Computed values

Within HSE06 hybrid DFT, a neutral Cd-on-Zn antisite in BeCdZnTe3 (P3m1) (24-atom cell) is found to have an average outward movement of the atoms coordinating the defect site of 0.123 Å and a max. displacement of host atoms of 0.214 Å.

Within DFT (PBEsol), the (110) surface of Rh2CoAl3 (P4/mmm) (8.3 Å film) is found to have a WF of 4.94 eV.

The (10-10) surface of Zn6Se5Te (P31m) (6.0 Å film) was studied in PBEsol+D3, where its calculated minimum direct band gap equals 2.236 eV.

Within PBEsol+DMFT, P at the Se position in tetragonal Cu2PdGeSe4 (#121) (sublattice concentration 1/16) is found to have a maximum PM-phase persistent d-shell moment of 0.190 μB and a largest instantaneous d-shell moment m_inst of 0.855 μB.

Within rVV10, an isolated sheet of monoclinic AsP (#12) (1 ML) is found to have a formation enthalpy of 0.17 eV per atom.

Within MS-PBEl, In at the Zn position (next to 2 Cu and 10 Zn) in tetragonal CuZn8 (#139) (sublattice concentration 1/24) (remark: doubtful: it includes the strain energy of another functional's geometry) is found to have a ΔE_sub of 0.66 eV.

Within r2SCAN meta-GGA, orthorhombic AuCu4MgZn3 (#42) is found to have a formation enthalpy of -0.11 eV per atom.

A (10-10)-oriented surface of hexagonal SrMgAl4 (#191) (16.1 Å thick film) was studied in DFT (PBEsol), where its WF equals 4.07 eV.

Within WC, Zr at the Nb position in orthorhombic KNbO3 (#38) (sublattice concentration 1/8) (remark: doubtful: it includes the strain energy of another functional's geometry) is found to have a ΔE_sub of 0.18 eV.

A (100)-oriented surface of tetragonal VCr2Mn (#139) (6.0 Å thick film) was studied in r2SCAN meta-GGA (remark: doubtful), where its magnetic moment equals 0.17 μB per atom.

Within optPBE-vdW, a neutral Al monovacancy (site 3 of 3) in tetragonal Rh4PtAl5 (#123) (40-atom supercell, elemental reference states) (remark: doubtful: it includes the strain energy of another functional's geometry) is found to have a formation energy E_f of 2.12 eV.

Within PET-OMat-S (machine-learned potential), neutral H at an interstitial site in trigonal YbAl2Si2 (#164) (30-atom supercell, elemental reference states) (remark: doubtful: it relaxed to a cell whose proportions differ from the given one's by over 8%) is found to have a formation energy E_f of 0.49 eV.

Within DFT-LDA, N substituting for O (site 3 of 4) in La3FeO6 (Cmc21) (4.17% N) is found to have a calculated energy gap between occupied and unoccupied states of 0.466 eV.

Within r2SCAN meta-GGA, orthorhombic Sr4PSe2 (#63) is found to have a mean density of states in a window of roughly ±0.4 eV centred on EF of 0.417 states/eV per atom.

Within r²SCAN+rVV10+SOC, a (001)-oriented surface of orthorhombic YAgSe2 (#19) (20.4 Å thick film) (remark: doubtful: it includes the strain energy of another functional's geometry) is found to have a surface energy γ of 0.70 J/m².

Within HSE06 hybrid DFT, Sn at the Ti position (site 3 of 3) in rhombohedral Cr2Ti3CN4 (#160) (sublattice concentration 1/12) is found to have a net spin magnetization integrated over the cell of 21.11 μB and a largest local magnetic moment (spin contribution) of 2.580 μB.

Within DFT (PBEsol), a (11-20)-oriented surface of hexagonal NaBeP (#194) (3.7 Å thick film) is found to have an IP of 4.18 eV.

The (110) surface of Mg4La2AuAg (Amm2) (4.0 Å film) was studied in r2SCAN meta-GGA (remark: doubtful), where its mean density of states in a window of roughly ±0.2 eV centred on EF equals 0.880 states/eV per atom.

MoW2FeS4 (P-1) was studied in HSE06 hybrid DFT, where its largest local magnetic moment (spin contribution) equals 3.518 μB.

orthorhombic Sr2GeO4 (#70) was studied in r²SCAN+D3(BJ) (remark: doubtful: it includes the strain energy of another functional's geometry), where its formation enthalpy equals -2.78 eV per atom.

Sn at the Ga position in rhombohedral Sc4Pd2AuGa (#166) (sublattice concentration 1/4) was studied in SCAN+rVV10 (remark: doubtful: it includes the strain energy of another functional's geometry), where its ΔE_sub equals 0.03 eV.

tetragonal Ta2Ru (#123) was studied in DFT-LDA (remark: doubtful: it includes the strain energy of another functional's geometry), where its formation enthalpy equals -0.23 eV per atom.

Within HSE12, a (10-10)-oriented surface of trigonal NbTi2C3 (#164) (5.3 Å thick film) is found to have a calculated band-gap energy of 0.00 eV.

Within MACE-MPA-0 (machine-learned potential), monoclinic Ag2Cu3Al2 (#12) is found to have a mean atomic volume of 14.4 A^3/atom.

A thin film exposing the (110) face of TiMo2 (thickness: approx. 11 Å) was studied in optB88-vdW, where its mean density of states in a window of roughly ±0.2 eV centred on EF equals 0.960 states/eV per atom.

Within DFT (PBEsol), the (110) surface of CaPtP (P213) (8.7 Å film) is found to have a surface energy γ of 1.04 J/m².

Within DFT-LDA, trigonal ordered Ta0.25Nb0.75Se2 (#164) is found to have a mean atomic volume of 20.3 A^3/atom.

rhombohedral La3Mn2Sb3O14 (#166) was studied in r2SCAN meta-GGA, where its cell parameter a equals 7.559 Å, its unit cell dimension c equals 17.79 Å, its density equals 6.317 g/cc, its mean nearest-neighbor separation equals 2.045 Å and its mean Mn–neighbor distance (2 nearest neighbors) equals 2.092 Å. Experimentally, it has a = 7.539, c = 17.789 Å (295 K, X-ray powder diffraction).

Within r²SCAN+rVV10, a sheet of MnAlTe4 (P2/m) (1 layer) is found to have a WF of 5.40 eV.

A (11-20)-oriented surface of trigonal CaIn2Ge2 (#164) (6.6 Å thick film) was studied in r2SCAN meta-GGA, where its WF equals 4.34 eV.

Nb substituting for Hf (site 1 of 2) in Hf2InC (R3m) (1 in 14) was studied in HSE06 hybrid DFT (remark: doubtful: it includes the strain energy of another functional's geometry), where its ΔE_sub equals 0.53 eV.

Within HSE06 hybrid DFT, a neutral Fe monovacancy in rhombohedral MgLa2FeO6 (#148) (40-atom supercell, elemental reference states) (remark: doubtful: it includes the strain energy of another functional's geometry) is found to have a formation energy E_f of 9.02 eV.